First-principles data

According to DFT-LDA, GeO6Si2 (C2, no. 5) (-2.4% uniaxial strain along [100]) has a computed smallest direct gap of 4.667 eV.
According to optB88-vdW, CsCl-type OsSi (+4.5% shear strain between [110] and [001]) (remark: without LO-TO splitting) has a highest zone-center phonon of 277 cm⁻¹.
At the r2SCAN meta-GGA level, cubic BaBiO3 (Fm-3m, no. 225) shows a density of states within about 0.2 eV of the Fermi level of 0.098 states/eV per atom.
At the DFT-LDA level, beta-GaN (+0.8% uniaxial strain along [001]) shows a volume of 11 Å³ per atom. Experimentally, unstrained GaN (P63mc) has a volume of 11.52 Å³/atom (diffraction).
At the PET-OMat-S (machine-learned potential) level, RuPdSi2 (P21) (remark: without LO-TO splitting) shows a highest zone-center phonon of 376 cm⁻¹.
According to DFT (PBE), La2O7Ti2 pyrochlore (+1.5% uniaxial strain along [110]) has an energy relative to the unstrained cell of 1.882 meV/atom and a uniaxial stress, positive in tension of 3.203 GPa.
At the GFN1-xTB (tight binding) level, MoS8W3 (P-6m2, no. 187) (remark: doubtful: it relaxed to a cell whose proportions differ from the given one's by over 8%) shows a computed band gap of 0.8 eV. As measured, Mo0.25W0.75S2 (alloy, P63/mmc) has an optical gap of 1.9 eV (1 layer, reflectance contrast at room temperature).
At the HSE06 hybrid DFT level, Li3Ag2F5 (Immm) shows a computed smallest direct gap of 2.946 eV.
According to SCAN, B2CaO6Pt (R-3, no. 148) (+0.5% biaxial strain in the (10-10) plane) has an energy relative to the unstrained cell of 0.358 meV/atom and a mean in-plane stress, positive in tension of 1.150 GPa.
According to GW (G0W0@PBEsol), Zr3TiO8 (P-43m) has a computed band gap of 5.3 eV.
According to DFT (PBEsol), CaGa2Al2 (Imm2) has a formation energy of -0.3 eV per atom.
According to DFT (PBEsol), Al2Ga3NP4 (R3m, no. 160) has a volume of 18 Å³ per atom.
According to PET-MAD-S 1.6 (machine-learned potential), ZrSiC2 (P3m1) has a formation energy of -0.2 eV per atom.
At the DFT (PBE) level, O5Sr2W (Pnma, no. 62) (+3% biaxial strain in the (001) plane, other dimensions held) shows an energy relative to the unstrained cell of 13.06 meV/atom and a mean in-plane stress, positive in tension of 4.655 GPa.
At the DFT (PBE) level, MoS2Se2V (P-6m2, no. 187) (at 4.5 GPa) shows a magnetic moment of 0.1 μB per atom.
At the PET-OMat-S (machine-learned potential) level, TiNbSiGe (Pmmm) shows a volume of 16 Å³ per atom.
According to DFT (PBEsol), BiCl6K2Rb (Fm-3m, no. 225) (at 1.5 GPa) has a hole mass (harmonic mean over directions) of 0.809 m_e.
At the DFT (PBE) level, WC-type MoN (P-6m2, no. 187) (-3% biaxial strain in the (10-10) plane) (remark: without LO-TO splitting) shows a highest zone-center phonon of 541 cm⁻¹.
According to DFT-LDA, AlGaO3 (R3c, no. 161) (+1.2% biaxial strain in the (0001) plane) has a lowest optical phonon at the zone centre (negative if imaginary) of 194.6 cm⁻¹, a mean electronic relative permittivity of 3.772, a long-wavelength refractive index (mean over directions) of 1.942 and a birefringence (extraordinary less ordinary index) of -0.042.
According to rev-vdW-DF2, F4PbSr (P4/nmm, no. 129) has an electron effective mass of 0.65 electron masses.
At the DFT (PBE) level, Ba2HoTe5V (Cmc21, no. 36) shows a volume of 36 Å³ per atom.
According to PET-OMat-S (machine-learned potential), Ba2CuO2Cl (R-3m) (+1% biaxial strain in the (0001) plane) has a volume of 26 Å³ per atom. Measurements on unstrained Ba2CuO2Cl (R-3m) find a volume of 24.99 Å³/atom (diffraction).
According to PET-OMat-S (machine-learned potential), AlInN3Sc (P3m1, no. 156) has a volume of 11 Å³ per atom.
According to DFT (PBE), C6HfTa5 (P-3m1, no. 164) has a formation energy of -0.7 eV per atom.